Relaxed structures from a DFT study of H on S's site in Sb2S3 (Pnma)

They can include metastable forms and reference structures, such as a clean host or a free molecule. Learned potentials proposed many of the starting structures, and made any amorphous part.

A periodic cell (HS35Sb24, charge +1), relaxed in r2SCAN+rVV10 with forces of up to 0.11 eV/Å left:
60
Lattice="0 0 -11.2231 0 -11.4668 0 -11.522 0 0" pbc="T T T"
Sb -9.606 -6.938 -10.582
Sb -5.84 -6.851 -10.371
Sb -1.891 -6.864 -10.36
S -9.617 -1.435 -10.171
S -5.76 -1.425 -10.158
S -1.951 -1.423 -10.182
S -5.673 -9.209 -9.591
S -9.626 -9.159 -9.49
S -1.961 -9.167 -9.461
Sb -7.7 -2.541 -8.91
Sb -3.84 -2.533 -8.913
Sb -0.02 -2.5 -8.907
S -7.65 -6.28 -8.707
S -0.013 -6.233 -8.703
S -3.865 -6.245 -8.639
S -7.688 -0.546 -7.37
S -0.013 -0.5 -7.355
Sb -0.021 -8.314 -7.347
S -3.833 -0.523 -7.348
Sb -7.658 -8.324 -7.153
Sb -3.807 -8.293 -7.153
S -9.606 -3.466 -6.621
S -5.756 -3.465 -6.599
S -1.895 -3.429 -6.583
S -9.6 -7.256 -5.981
S -1.854 -7.302 -5.913
S -5.776 -7.2 -5.885
Sb -9.579 -1.216 -5.639
Sb -5.761 -1.207 -5.61
Sb -1.943 -1.172 -5.617
Sb -3.826 -4.575 -4.874
Sb -11.516 -4.599 -4.826
Sb -7.663 -4.593 -4.846
S -7.724 -10.093 -4.621
S -3.966 -9.958 -4.472
H -10.802 -9.933 -4.448
S -7.69 -2.319 -3.873
S -3.834 -2.311 -3.876
S -11.513 -2.344 -3.832
Sb -9.66 -8.983 -3.479
Sb -5.912 -8.89 -3.34
S -9.585 -5.248 -3.084
S -5.741 -5.209 -3.108
S -1.925 -5.248 -3.094
Sb -2.182 -8.888 -3.019
S -1.835 -11.03 -1.862
S -9.637 -10.945 -1.809
S -5.856 -10.941 -1.781
Sb -9.589 -3.219 -1.594
Sb -5.737 -3.209 -1.565
Sb -1.9 -3.224 -1.574
S -3.77 -8.106 -1.203
S -7.711 -7.997 -0.951
S -0.021 -8.011 -0.97
S -11.504 -4.295 -0.293
S -7.643 -4.3 -0.297
S -3.824 -4.298 -0.291
Sb -7.758 -10.32 -0.062
Sb -3.962 -10.345 -0.041
Sb -0.014 -10.31 -0.042

A periodic cell (HS35Sb24, charge -1), relaxed in r2SCAN+rVV10 with forces of up to 0.11 eV/Å left:
60
Lattice="0 0 -11.2231 0 -11.4668 0 -11.522 0 0" pbc="T T T"
Sb -9.507 -6.877 -10.451
Sb -5.665 -6.907 -10.399
Sb -1.923 -6.889 -10.423
S -9.615 -1.406 -10.157
S -1.962 -1.453 -10.141
S -5.786 -1.445 -10.148
S -5.675 -9.201 -9.446
S -9.505 -9.095 -9.358
S -1.875 -9.143 -9.414
Sb -3.868 -2.599 -8.901
Sb -7.705 -2.532 -8.892
Sb -0.013 -2.503 -8.897
S -11.489 -6.207 -8.664
S -3.778 -6.261 -8.604
S -7.578 -6.216 -8.632
Sb -11.431 -8.284 -7.352
S -3.844 -0.566 -7.378
S -7.693 -0.521 -7.359
S -0.008 -0.496 -7.359
Sb -7.648 -8.262 -7.177
Sb -3.827 -8.369 -7.099
S -5.758 -3.453 -6.593
S -1.909 -3.466 -6.637
S -9.595 -3.413 -6.576
S -1.788 -7.346 -5.86
S -9.571 -7.189 -5.918
S -5.704 -7.159 -5.855
Sb -1.905 -1.215 -5.643
Sb -9.528 -1.149 -5.591
Sb -5.683 -1.124 -5.591
Sb -3.888 -4.571 -4.864
Sb -7.682 -4.535 -4.88
H -1.102 -10.348 -4.836
Sb -0.014 -4.574 -4.8
S -4.133 -10.103 -4.717
S -7.857 -10.005 -4.562
S -7.702 -2.282 -3.855
S -3.841 -2.296 -3.877
S -0.022 -2.305 -3.82
Sb -1.363 -9.085 -3.671
Sb -5.855 -8.91 -3.493
Sb -9.761 -8.75 -3.278
S -9.603 -5.191 -3.082
S -5.759 -5.179 -3.1
S -1.924 -5.22 -3.08
S -5.744 -10.901 -1.776
S -1.732 -10.95 -1.793
S -9.612 -10.831 -1.804
Sb -9.578 -3.169 -1.573
Sb -5.74 -3.172 -1.553
Sb -1.891 -3.185 -1.581
S -3.762 -7.938 -0.982
S -11.426 -7.944 -0.861
S -7.612 -7.927 -0.897
S -11.494 -4.265 -0.299
S -7.652 -4.287 -0.309
S -3.83 -4.286 -0.299
Sb -11.467 -10.285 -0.058
Sb -7.596 -10.227 -0.054
Sb -3.763 -10.218 -0.127

A periodic cell (HS35Sb24, atomic moments summing to 0.5 μB), relaxed in r2SCAN+rVV10 with forces of up to 0.23 eV/Å left:
60
Lattice="0 0 -11.2231 0 -11.4668 0 -11.522 0 0" pbc="T T T"
Sb -9.563 -6.888 -10.496
Sb -1.893 -6.897 -10.524
Sb -5.723 -6.874 -10.447
S -9.609 -1.409 -10.153
S -5.785 -1.417 -10.15
S -1.938 -1.424 -10.146
S -5.712 -9.166 -9.491
S -9.551 -9.116 -9.422
S -1.865 -9.124 -9.447
Sb -7.696 -2.538 -8.912
Sb -3.85 -2.546 -8.907
Sb -0.009 -2.496 -8.888
S -11.491 -6.21 -8.71
S -7.606 -6.212 -8.688
S -3.803 -6.227 -8.7
S -3.843 -0.541 -7.361
Sb -11.442 -8.258 -7.341
S -7.689 -0.536 -7.343
S 0 -0.492 -7.339
Sb -3.811 -8.262 -7.221
Sb -7.627 -8.23 -7.19
S -5.75 -3.467 -6.59
S -1.909 -3.458 -6.614
S -9.597 -3.422 -6.572
S -1.854 -7.283 -5.905
S -9.558 -7.177 -5.947
S -5.69 -7.153 -5.883
Sb -9.574 -1.165 -5.592
Sb -5.753 -1.203 -5.605
Sb -1.935 -1.208 -5.627
Sb -7.676 -4.566 -4.854
Sb -11.519 -4.58 -4.81
Sb -3.845 -4.583 -4.835
H -1.003 -10.168 -4.619
S -3.938 -10.059 -4.565
S -7.636 -9.981 -4.527
S -7.681 -2.296 -3.86
S -3.834 -2.311 -3.855
S -0.006 -2.315 -3.823
Sb -1.858 -9.077 -3.572
Sb -9.593 -8.954 -3.34
Sb -5.748 -8.856 -3.313
S -9.587 -5.216 -3.078
S -5.752 -5.194 -3.086
S -1.911 -5.224 -3.07
S -1.839 -10.975 -1.788
S -9.584 -10.934 -1.789
S -5.723 -10.891 -1.739
Sb -9.577 -3.188 -1.568
Sb -5.735 -3.176 -1.56
Sb -1.893 -3.183 -1.582
S -11.451 -7.967 -0.959
S -7.665 -7.99 -0.996
S -3.771 -7.986 -0.989
S -11.49 -4.27 -0.292
S -7.645 -4.282 -0.295
S -3.822 -4.275 -0.295
Sb -11.48 -10.275 -0.076
Sb -7.606 -10.252 -0.004
Sb -3.765 -10.257 -0.049

A periodic cell (HS35Sb24, charge +1), relaxed in r2SCAN+rVV10 with forces of up to 0.11 eV/Å left:
60
Lattice="0 0 -11.2231 0 -11.4668 0 -11.522 0 0" pbc="T T T"
Sb -5.765 -6.951 -10.661
Sb -9.596 -6.868 -10.32
Sb -1.924 -6.867 -10.309
S -9.604 -1.433 -10.189
S -5.78 -1.417 -10.208
S -1.954 -1.43 -10.183
S -9.643 -9.189 -9.5
S -1.893 -9.187 -9.493
S -5.761 -9.136 -9.513
Sb -7.686 -2.517 -8.928
Sb -3.863 -2.52 -8.927
Sb -0.013 -2.524 -8.933
S -7.765 -6.232 -8.755
S -3.756 -6.225 -8.745
S 0 -6.228 -8.615
S -7.684 -0.507 -7.392
S -3.854 -0.511 -7.392
S -0.008 -0.517 -7.403
Sb -7.674 -8.28 -7.186
Sb -3.821 -8.28 -7.201
Sb -11.506 -8.321 -7.145
S -9.59 -3.438 -6.629
S -5.758 -3.421 -6.601
S -1.924 -3.437 -6.632
S -5.753 -7.101 -6.051
S -9.591 -7.193 -5.901
S -1.903 -7.215 -5.892
Sb -9.619 -1.173 -5.659
Sb -1.929 -1.175 -5.652
Sb -5.768 -1.158 -5.639
Sb -11.512 -4.542 -4.858
Sb -7.674 -4.541 -4.853
Sb -3.828 -4.544 -4.856
S -0.023 -10.06 -4.614
S -7.715 -9.943 -4.557
S -3.844 -9.937 -4.572
S -7.677 -2.277 -3.875
S -3.841 -2.278 -3.882
S -0.002 -2.275 -3.89
Sb -9.643 -8.92 -3.387
Sb -1.919 -8.916 -3.38
Sb -5.768 -8.866 -3.213
S -9.599 -5.18 -3.111
S -5.746 -5.217 -3.106
S -1.906 -5.183 -3.112
S -9.611 -10.903 -1.794
S -5.769 -10.931 -1.797
S -1.924 -10.917 -1.803
Sb -9.582 -3.168 -1.585
Sb -5.739 -3.205 -1.584
Sb -1.9 -3.175 -1.579
S -7.667 -8.013 -1.019
S -3.86 -8.015 -1.032
H -0.01 -8.689 -0.74
S -11.495 -4.257 -0.316
S -7.667 -4.282 -0.318
S -3.802 -4.287 -0.31
Sb -0.013 -10.327 -0.064
Sb -7.7 -10.302 -0.02
Sb -3.835 -10.303 -0.038

A periodic cell (HS35Sb24, charge -1), relaxed in r2SCAN+rVV10 with forces of up to 0.17 eV/Å left:
60
Lattice="0 0 -11.2231 0 -11.4668 0 -11.522 0 0" pbc="T T T"
Sb -7.562 -10.263 -11.182
Sb -5.642 -6.856 -10.45
Sb -1.631 -6.796 -10.479
Sb -9.435 -6.926 -10.348
S -9.623 -1.473 -10.155
S -5.822 -1.446 -10.183
S -1.97 -1.447 -10.19
S -5.722 -9.204 -9.574
S -9.608 -9.218 -9.511
S -1.924 -8.984 -9.317
Sb -7.718 -2.6 -8.931
Sb -3.881 -2.543 -8.936
Sb -0.044 -2.55 -8.944
S -7.613 -6.31 -8.724
S -11.379 -6.194 -8.637
S -4.034 -6.137 -8.628
S -7.719 -0.574 -7.391
S -0.047 -0.556 -7.389
S -3.886 -0.542 -7.399
Sb -11.444 -8.306 -7.265
Sb -3.75 -8.223 -7.345
Sb -7.656 -8.378 -6.906
S -9.636 -3.467 -6.624
S -5.779 -3.476 -6.583
S -1.962 -3.475 -6.625
S -1.883 -7.232 -5.968
S -9.575 -7.203 -5.858
S -5.822 -7.152 -5.796
Sb -1.979 -1.199 -5.655
Sb -9.667 -1.206 -5.633
Sb -5.859 -1.161 -5.632
Sb -7.657 -4.603 -4.887
Sb -3.869 -4.582 -4.863
Sb -0.007 -4.609 -4.847
S -7.523 -10.066 -4.658
S -0.046 -10.114 -4.647
S -3.868 -10.036 -4.646
S -7.725 -2.315 -3.885
S -3.861 -2.326 -3.858
S -0.023 -2.332 -3.893
Sb -1.94 -9.015 -3.461
Sb -5.768 -8.898 -3.419
S -9.624 -5.251 -3.104
S -5.786 -5.19 -3.093
S -1.924 -5.238 -3.099
Sb -9.93 -9.071 -3.011
S -9.546 -11.241 -1.902
S -1.906 -11.037 -1.928
S -5.681 -10.918 -1.749
Sb -9.614 -3.246 -1.6
Sb -5.771 -3.154 -1.604
Sb -1.941 -3.206 -1.603
S -7.746 -8.083 -1.055
S -3.65 -7.98 -0.998
Sb -11.409 -10.208 -0.578
S -7.678 -4.286 -0.323
S -3.87 -4.267 -0.334
S -0.022 -4.292 -0.3
Sb -3.784 -10.241 -0.074
H -0.298 -7.604 -0.148

A periodic cell (HS35Sb24, atomic moments summing to 0.5 μB), relaxed in r2SCAN+rVV10:
60
Lattice="0 0 -11.2231 0 -11.4668 0 -11.522 0 0" pbc="T T T"
Sb -0.03 -10.345 -11.221
Sb -5.768 -6.988 -10.629
Sb -9.583 -6.908 -10.303
Sb -1.938 -6.92 -10.295
S -9.599 -1.456 -10.183
S -1.957 -1.459 -10.177
S -5.777 -1.443 -10.207
S -9.631 -9.223 -9.475
S -5.758 -9.176 -9.512
S -1.905 -9.225 -9.45
Sb -7.679 -2.552 -8.924
Sb -3.868 -2.56 -8.927
Sb -0.013 -2.554 -8.934
S -7.776 -6.269 -8.73
S -3.745 -6.263 -8.722
S -11.519 -6.218 -8.609
S -7.675 -0.52 -7.413
S -3.853 -0.521 -7.419
S -0.004 -0.537 -7.422
Sb -11.503 -8.305 -7.164
Sb -7.672 -8.34 -7.072
Sb -3.826 -8.33 -7.101
S -9.585 -3.437 -6.632
S -5.756 -3.419 -6.607
S -1.921 -3.436 -6.636
S -5.754 -7.082 -6.03
S -9.612 -7.189 -5.876
S -1.876 -7.209 -5.872
Sb -9.6 -1.171 -5.662
Sb -1.932 -1.171 -5.667
Sb -5.759 -1.109 -5.661
Sb -7.666 -4.515 -4.869
Sb -3.838 -4.522 -4.86
Sb -11.513 -4.555 -4.829
S -0.011 -10.104 -4.676
S -7.682 -9.95 -4.617
S -3.875 -9.951 -4.625
S -11.52 -2.271 -3.894
S -7.682 -2.256 -3.885
S -3.83 -2.26 -3.887
Sb -5.77 -8.919 -3.358
Sb -1.735 -8.868 -3.363
Sb -9.837 -8.848 -3.353
S -9.59 -5.167 -3.108
S -5.745 -5.188 -3.115
S -1.908 -5.175 -3.105
S -9.653 -10.863 -1.787
S -5.771 -10.931 -1.824
S -1.898 -10.888 -1.795
Sb -9.576 -3.154 -1.578
Sb -5.735 -3.187 -1.577
Sb -1.897 -3.158 -1.578
S -7.679 -7.998 -1.001
S -3.845 -8.002 -1.002
H -0.024 -8.709 -0.646
S -11.49 -4.262 -0.33
S -7.66 -4.289 -0.332
S -3.801 -4.29 -0.322
Sb -7.714 -10.289 -0.057
Sb -3.86 -10.296 -0.069

A periodic cell (HS35Sb24, charge +1), relaxed in r2SCAN+rVV10 with forces of up to 0.26 eV/Å left:
60
Lattice="0 0 -11.2231 0 -11.4668 0 -11.522 0 0" pbc="T T T"
Sb -3.875 -10.292 -11.213
Sb -9.483 -7.017 -10.567
Sb -2.028 -7.009 -10.55
Sb -5.755 -6.813 -10.347
S -9.625 -1.409 -10.184
S -5.782 -1.414 -10.178
S -1.943 -1.412 -10.184
S -9.63 -9.189 -9.453
S -5.762 -9.145 -9.496
S -1.889 -9.194 -9.445
Sb -7.696 -2.507 -8.897
Sb -3.855 -2.508 -8.894
Sb -0.018 -2.504 -8.922
S -7.681 -6.247 -8.699
S -3.833 -6.249 -8.703
H -0.003 -6.884 -8.442
S -7.697 -0.509 -7.368
S -3.847 -0.507 -7.37
S -0.009 -0.521 -7.374
Sb -11.514 -8.258 -7.339
Sb -7.694 -8.296 -7.178
Sb -3.793 -8.299 -7.172
S -9.594 -3.441 -6.609
S -5.762 -3.432 -6.635
S -1.927 -3.436 -6.618
S -9.607 -7.163 -5.987
S -1.891 -7.156 -5.989
S -5.743 -7.188 -5.919
Sb -9.614 -1.181 -5.619
Sb -5.774 -1.181 -5.619
Sb -1.934 -1.182 -5.623
Sb -7.682 -4.542 -4.869
Sb -3.825 -4.545 -4.869
Sb -11.514 -4.556 -4.84
S -7.675 -9.997 -4.584
S -3.879 -10.008 -4.575
S -0.017 -10.054 -4.533
S -7.678 -2.284 -3.869
S -3.847 -2.286 -3.872
S -0.004 -2.289 -3.865
Sb -5.769 -8.808 -3.471
Sb -9.648 -8.899 -3.335
Sb -1.899 -8.92 -3.309
S -9.594 -5.204 -3.111
S -5.751 -5.21 -3.117
S -1.914 -5.21 -3.112
S -9.556 -10.921 -1.793
S -1.968 -10.933 -1.776
S -5.762 -10.786 -1.747
Sb -9.602 -3.195 -1.566
Sb -5.745 -3.23 -1.578
Sb -1.895 -3.203 -1.57
S -0.001 -8.049 -1.063
S -7.753 -7.932 -0.938
S -3.767 -7.934 -0.916
S -11.502 -4.308 -0.31
S -7.677 -4.307 -0.297
S -3.802 -4.318 -0.298
Sb -11.521 -10.332 -0.085
Sb -7.661 -10.291 -0.014

A periodic cell (HS35Sb24, charge -1), relaxed in r2SCAN+rVV10 with forces of up to 0.22 eV/Å left:
60
Lattice="0 0 -11.2231 0 -11.4668 0 -11.522 0 0" pbc="T T T"
Sb -5.602 -6.993 -10.613
Sb -9.479 -6.622 -10.333
S -1.958 -1.471 -10.151
S -9.646 -1.411 -10.16
S -5.793 -1.429 -10.15
Sb -1.663 -6.985 -9.758
S -5.776 -9.207 -9.548
S -2.001 -9.382 -9.411
S -9.692 -8.93 -9.446
H -10.477 -5.998 -8.996
Sb -3.879 -2.565 -8.887
Sb -7.715 -2.511 -8.888
Sb -0.019 -2.537 -8.911
S -7.519 -6.181 -8.755
S -3.832 -6.329 -8.648
Sb -0.203 -8.229 -7.385
S -7.709 -0.499 -7.369
S -3.866 -0.539 -7.376
S -0.008 -0.538 -7.377
Sb -7.815 -8.181 -7.224
Sb -3.955 -8.335 -6.97
S -9.601 -3.423 -6.573
S -5.786 -3.419 -6.607
S -1.94 -3.435 -6.612
S -9.76 -7.038 -6.122
S -5.841 -7.115 -5.882
S -2.035 -7.214 -5.833
Sb -1.946 -1.157 -5.622
Sb -9.618 -1.138 -5.606
Sb -5.774 -1.144 -5.608
Sb -3.836 -4.559 -4.86
Sb -7.683 -4.539 -4.858
Sb -11.508 -4.551 -4.834
S -3.884 -10.081 -4.557
S -7.745 -9.965 -4.599
S -0.033 -10.044 -4.541
S -7.685 -2.276 -3.858
S -3.85 -2.274 -3.884
S -0.022 -2.279 -3.863
Sb -1.915 -8.958 -3.259
Sb -9.681 -8.893 -3.277
Sb -5.819 -8.944 -3.241
S -9.606 -5.182 -3.1
S -5.758 -5.185 -3.09
S -1.93 -5.205 -3.105
S -5.819 -11.026 -1.787
S -1.929 -11.023 -1.777
S -9.604 -10.945 -1.832
Sb -9.6 -3.154 -1.579
Sb -5.721 -3.17 -1.573
Sb -1.921 -3.207 -1.561
S -7.607 -8.065 -1.149
S -0.044 -8.044 -1.129
S -3.803 -8.096 -1.022
S -11.503 -4.28 -0.322
S -3.829 -4.314 -0.294
S -7.661 -4.228 -0.325
Sb -7.679 -10.263 -0.083
Sb -0.013 -10.247 -0.125
Sb -3.862 -10.33 -0.01

A periodic cell (HS35Sb24, atomic moments summing to 0.5 μB), relaxed in r2SCAN+rVV10 with forces of up to 0.13 eV/Å left:
60
Lattice="0 0 -11.2231 0 -11.4668 0 -11.522 0 0" pbc="T T T"
Sb -2.062 -6.973 -10.539
Sb -9.764 -6.835 -10.487
Sb -5.883 -6.863 -10.426
S -1.93 -1.457 -10.172
S -9.619 -1.449 -10.18
S -5.762 -1.444 -10.18
S -9.615 -9.111 -9.523
S -5.792 -9.145 -9.486
S -1.854 -9.144 -9.414
Sb -3.852 -2.557 -8.905
Sb -0.005 -2.556 -8.933
Sb -7.68 -2.532 -8.909
S -3.874 -6.254 -8.738
S -7.74 -6.219 -8.715
H -0.009 -6.868 -8.333
S -11.514 -0.563 -7.397
S -7.685 -0.519 -7.392
S -3.837 -0.535 -7.398
Sb -3.839 -8.27 -7.184
Sb -0.008 -8.269 -7.239
Sb -7.693 -8.229 -7.187
S -9.574 -3.452 -6.599
S -1.914 -3.456 -6.617
S -5.755 -3.444 -6.628
S -9.597 -7.162 -5.926
S -5.749 -7.169 -5.918
S -1.928 -7.186 -5.934
Sb -9.605 -1.177 -5.642
Sb -5.757 -1.178 -5.646
Sb -1.929 -1.184 -5.643
Sb -7.664 -4.566 -4.851
Sb -3.821 -4.57 -4.862
Sb -11.501 -4.577 -4.835
S -3.846 -10.048 -4.612
S -0.006 -10.089 -4.512
S -7.671 -10.023 -4.54
S -11.513 -2.295 -3.883
S -7.66 -2.293 -3.873
S -3.835 -2.295 -3.897
Sb -1.919 -8.955 -3.367
Sb -9.626 -8.917 -3.284
Sb -5.776 -8.916 -3.335
S -9.582 -5.198 -3.096
S -5.734 -5.214 -3.096
S -1.908 -5.199 -3.1
S -9.584 -10.941 -1.769
S -5.656 -10.923 -1.758
S -1.947 -10.933 -1.756
Sb -9.573 -3.166 -1.583
Sb -5.732 -3.203 -1.583
Sb -1.897 -3.175 -1.577
S -7.63 -8.038 -1.094
S -0.004 -8.019 -1.048
S -3.778 -7.962 -0.928
S -11.49 -4.279 -0.333
S -7.654 -4.282 -0.322
S -3.789 -4.301 -0.31
Sb -11.499 -10.285 -0.028
Sb -3.842 -10.322 -0.022
Sb -7.687 -10.242 -0.01

A periodic cell (HS35Sb24, charge +1), relaxed in r2SCAN+rVV10 with forces of up to 0.10 eV/Å left:
60
Lattice="0 0 -11.2231 0 -11.4668 0 -11.522 0 0" pbc="T T T"
Sb -1.938 -6.882 -10.568
Sb -9.644 -6.838 -10.419
Sb -5.717 -6.801 -10.344
S -9.636 -1.38 -10.16
S -5.834 -1.373 -10.142
S -1.966 -1.386 -10.141
S -5.843 -9.157 -9.565
S -1.917 -9.099 -9.464
S -9.576 -9.111 -9.449
Sb -7.732 -2.504 -8.907
Sb -3.874 -2.489 -8.884
Sb -0.041 -2.452 -8.872
S -11.52 -6.192 -8.711
S -3.871 -6.221 -8.697
S -7.665 -6.201 -8.635
Sb -11.483 -8.262 -7.347
S -7.733 -0.512 -7.31
S -3.877 -0.502 -7.336
S -0.031 -0.455 -7.326
Sb -3.85 -8.283 -7.163
Sb -7.691 -8.239 -7.137
S -9.636 -3.404 -6.56
S -5.781 -3.438 -6.576
S -1.941 -3.424 -6.612
S -9.646 -7.228 -5.91
S -1.917 -7.243 -5.948
S -5.718 -7.148 -5.874
Sb -5.803 -1.181 -5.581
Sb -1.974 -1.184 -5.602
Sb -9.63 -1.149 -5.576
Sb -3.868 -4.554 -4.823
Sb -0.015 -4.565 -4.805
Sb -7.693 -4.545 -4.85
S -3.873 -10.043 -4.587
H -0.84 -10.009 -4.487
S -7.625 -9.907 -4.452
S -7.714 -2.282 -3.852
S -3.856 -2.288 -3.836
S -0.044 -2.313 -3.804
Sb -1.891 -8.998 -3.486
Sb -5.674 -8.835 -3.31
S -9.611 -5.218 -3.077
S -5.781 -5.182 -3.082
S -1.943 -5.217 -3.062
Sb -9.403 -8.859 -2.987
S -9.686 -10.988 -1.8
S -5.713 -10.892 -1.754
S -1.892 -10.92 -1.771
Sb -9.609 -3.193 -1.552
Sb -1.924 -3.182 -1.581
Sb -5.773 -3.171 -1.548
S -7.784 -8.059 -1.188
S -3.823 -7.956 -0.953
S -11.501 -7.959 -0.948
S -11.519 -4.265 -0.274
S -7.679 -4.274 -0.273
S -3.862 -4.256 -0.273
Sb -7.589 -10.307 -0.005
Sb -3.79 -10.252 -0.04
Sb -0.017 -10.26 -0.007

A periodic cell (HS35Sb24, atomic moments summing to 0.5 μB), relaxed in r2SCAN+rVV10 with forces of up to 0.26 eV/Å left:
60
Lattice="0 0 -11.2231 0 -11.4668 0 -11.522 0 0" pbc="T T T"
Sb -9.594 -6.91 -10.564
Sb -5.766 -6.896 -10.499
Sb -1.929 -6.899 -10.548
S -9.633 -1.427 -10.177
S -5.796 -1.438 -10.168
S -1.962 -1.425 -10.174
S -5.779 -9.172 -9.509
S -9.632 -9.149 -9.514
S -1.931 -9.131 -9.472
Sb -7.718 -2.564 -8.938
Sb -3.864 -2.556 -8.926
Sb -0.032 -2.509 -8.919
S -0.002 -6.224 -8.755
S -7.703 -6.241 -8.742
S -3.867 -6.223 -8.737
Sb -0.018 -8.258 -7.361
S -7.706 -0.562 -7.385
S -3.854 -0.547 -7.373
S -0.017 -0.504 -7.365
Sb -7.672 -8.262 -7.259
Sb -3.847 -8.248 -7.259
S -9.617 -3.47 -6.617
S -5.772 -3.488 -6.619
S -1.925 -3.442 -6.604
S -1.915 -7.216 -5.97
S -9.621 -7.254 -5.947
S -5.778 -7.177 -5.937
Sb -9.594 -1.21 -5.649
Sb -5.779 -1.224 -5.635
Sb -1.953 -1.184 -5.626
Sb -7.678 -4.598 -4.86
Sb -3.843 -4.591 -4.869
Sb 0 -4.592 -4.83
H -10.607 -10.071 -4.584
S -7.623 -10.085 -4.601
S -3.939 -10.035 -4.587
S -7.695 -2.323 -3.884
S -3.851 -2.316 -3.887
S -0.016 -2.328 -3.841
Sb -9.64 -9.054 -3.555
Sb -1.97 -9.028 -3.437
Sb -5.798 -8.9 -3.344
S -9.605 -5.23 -3.09
S -5.762 -5.212 -3.107
S -1.931 -5.232 -3.096
S -9.643 -10.971 -1.822
S -1.944 -10.969 -1.817
S -5.78 -10.923 -1.773
Sb -9.602 -3.189 -1.601
Sb -5.757 -3.189 -1.583
Sb -1.921 -3.193 -1.603
S -7.703 -8.002 -1.017
S -3.841 -8.009 -1.017
S -0.04 -7.991 -1.02
S -11.52 -4.273 -0.318
S -7.669 -4.291 -0.322
S -3.843 -4.288 -0.317
Sb -7.723 -10.28 -0.077
Sb -0.015 -10.282 -0.107
Sb -3.876 -10.271 -0.035

A periodic cell (HS35Sb24, charge -1), relaxed in r2SCAN+rVV10 with forces of up to 0.14 eV/Å left:
60
Lattice="0 0 -11.2231 0 -11.4668 0 -11.522 0 0" pbc="T T T"
Sb -9.564 -6.885 -10.467
Sb -5.822 -6.906 -10.466
Sb -1.978 -6.873 -10.482
S -9.597 -1.442 -10.153
S -5.776 -1.443 -10.159
S -1.942 -1.424 -10.17
S -5.843 -9.21 -9.516
S -9.613 -9.145 -9.471
S -1.978 -9.074 -9.342
Sb -7.683 -2.592 -8.915
Sb -3.848 -2.541 -8.904
Sb -0.011 -2.506 -8.906
S -7.713 -6.262 -8.655
S -11.509 -6.198 -8.698
S -3.928 -6.218 -8.669
Sb -0.018 -8.26 -7.37
S -7.684 -0.562 -7.386
S -3.835 -0.522 -7.384
S -0.001 -0.494 -7.37
Sb -3.826 -8.251 -7.214
Sb -7.678 -8.323 -7.097
S -9.603 -3.473 -6.645
S -5.748 -3.459 -6.606
S -1.917 -3.421 -6.596
S -9.639 -7.288 -5.885
S -5.786 -7.154 -5.864
S -1.892 -7.218 -5.933
Sb -9.62 -1.216 -5.652
Sb -5.848 -1.131 -5.606
Sb -2.005 -1.147 -5.618
Sb -7.613 -4.579 -4.87
Sb -3.813 -4.54 -4.889
H -10.43 -10.415 -4.822
Sb -11.477 -4.577 -4.819
S -7.425 -10.125 -4.684
S -3.686 -10.061 -4.596
S -7.672 -2.294 -3.89
S -3.813 -2.29 -3.861
S -11.494 -2.312 -3.836
Sb -10.221 -9.181 -3.609
Sb -5.679 -8.952 -3.503
Sb -1.793 -8.831 -3.312
S -9.572 -5.222 -3.093
S -5.74 -5.186 -3.11
S -1.892 -5.198 -3.095
S -9.815 -10.98 -1.815
S -5.737 -10.918 -1.76
S -1.914 -10.867 -1.787
Sb -9.597 -3.187 -1.596
Sb -5.745 -3.173 -1.577
Sb -1.9 -3.173 -1.597
S -7.734 -7.95 -1.032
S -0.085 -7.969 -0.889
S -3.87 -7.944 -0.895
S -11.496 -4.27 -0.311
S -7.65 -4.287 -0.318
S -3.824 -4.282 -0.327
Sb -7.713 -10.207 -0.101
Sb -3.905 -10.251 -0.04
Sb -0.056 -10.296 -0.047

A periodic cell (HS35Sb24, charge -1), relaxed in r2SCAN+rVV10 with forces of up to 0.11 eV/Å left:
60
Lattice="0 0 -11.2231 0 -11.4668 0 -11.522 0 0" pbc="T T T"
Sb -3.816 -10.263 -11.215
Sb -9.563 -6.926 -10.533
Sb -5.727 -6.897 -10.483
Sb -1.853 -6.908 -10.527
S -9.609 -1.439 -10.114
S -5.771 -1.423 -10.14
S -1.909 -1.404 -10.107
S -5.73 -9.171 -9.491
S -1.872 -9.153 -9.47
S -9.579 -9.133 -9.423
Sb -3.841 -2.524 -8.906
Sb -11.504 -2.487 -8.802
Sb -7.694 -2.513 -8.836
S -11.511 -6.218 -8.719
S -7.63 -6.226 -8.719
S -3.804 -6.228 -8.726
Sb -11.461 -8.271 -7.363
S -7.702 -0.484 -7.354
S -3.858 -0.513 -7.351
S -11.515 -0.439 -7.285
Sb -7.628 -8.24 -7.247
Sb -3.811 -8.223 -7.221
S -9.599 -3.514 -6.613
S -5.766 -3.456 -6.602
S -1.904 -3.387 -6.583
S -9.578 -7.301 -5.928
S -5.717 -7.155 -5.903
S -1.863 -7.234 -5.912
Sb -5.842 -1.185 -5.629
Sb -2.017 -1.147 -5.576
Sb -9.691 -1.045 -5.516
Sb -11.446 -4.522 -4.905
Sb -7.698 -4.541 -4.901
Sb -3.809 -4.585 -4.779
S -7.448 -10.098 -4.623
S -3.932 -10.019 -4.541
H -0.919 -9.926 -4.479
Sb -9.742 -9.611 -3.866
S -11.512 -2.261 -3.846
S -7.667 -2.309 -3.828
S -3.833 -2.29 -3.842
Sb -1.976 -8.907 -3.494
Sb -5.768 -8.845 -3.288
S -9.593 -5.223 -3.111
S -5.719 -5.196 -3.075
S -1.897 -5.181 -3.069
S -9.571 -11.122 -1.792
S -1.874 -10.905 -1.814
S -5.745 -10.893 -1.739
Sb -9.581 -3.216 -1.581
Sb -5.75 -3.183 -1.572
Sb -1.89 -3.184 -1.547
S -11.454 -8.004 -0.998
S -7.717 -8.017 -0.996
S -3.807 -8.001 -0.953
S -11.497 -4.287 -0.278
S -7.648 -4.288 -0.303
S -3.801 -4.248 -0.266
Sb -11.508 -10.308 -0.123
Sb -7.686 -10.301 -0.072
